{"formula": "FeAlF₆ (iron aluminum fluoride)", "sg": "R3̄", "xc": "hybrid DFT (HSE06)", "calculated minimum direct band gap [eV]": 5.63}
{"formula": "c-boron nitride", "experimental value": "density = 3.45 g/cm³ (zincblende, experimental, not X-ray); BN (hexagonal (layered), P63/mmc): smallest direct gap = 6.42 eV (film, 300 K, photocurrent excitation spectroscopy)", "xc": "r²SCANh", "calculated minimum direct band gap [eV]": 10.50, "mass density [g/cm^3]": 3.53}
{"formula": "KCaSb", "sg": "F-43m", "xc": "hybrid DFT (HSE06)", "calculated minimum direct band gap [eV]": 2.26}
{"formula": "YAg₂BiSe₄ (yttrium silver bismuth selenide)", "sg": "Cmm2", "xc": "hybrid DFT (HSE06)", "calculated minimum direct band gap [eV]": 1.67}
{"formula": "CuAl₂NbN₄ (copper aluminum niobium nitride)", "sg": "I4̄", "xc": "r²SCANh", "calculated minimum direct band gap [eV]": 3.07, "mass density [g/cm^3]": 4.86, "energy relative to competing phases [meV/atom]": 137}
{"formula": "Cs₂Mn₃Se₄ (cesium manganese selenide)", "sg": "Ibam", "xc": "r²SCAN+rVV10", "calculated minimum direct band gap [eV]": 2.29}
{"formula": "YAlF₆ (yttrium aluminum fluoride)", "sg": "Imma", "xc": "hybrid DFT (HSE06)", "calculated minimum direct band gap [eV]": 9.74}
{"formula": "HgS₄SiSr", "sg": "Ama2", "xc": "hybrid DFT (HSE06)", "calculated minimum direct band gap [eV]": 3.33}